Computed values

Measurements on unstrained SiP2O7 (P21/c) find a volume of 10.88 Å³/atom (diffraction). MACE-MPA-0 (machine-learned potential) gives SiP2O7 (P63/m) (+1% biaxial strain in the (0001) plane) a volume of 12.2 Å³/atom.

DFT-HSE06 predicts that SiC2N4 (No. 224) has a volume of 20.9 Å³/atom.

MACE-MPA-0 (machine-learned potential) predicts that Ca3MgTe4O16 (C2) has a volume of 13.1 Å³/atom.

DFT-HSE06 gives LaAu2SbAs (No. 129) a volume of 23.5 Å³/atom.